rock-salt ScN (Fm-3m), no spin; r²SCAN; mean atomic volume: 11.4 Å^3/atom; vs expt.: ScN (Fm-3m): volume = 10.94 Å³/atom (diffraction)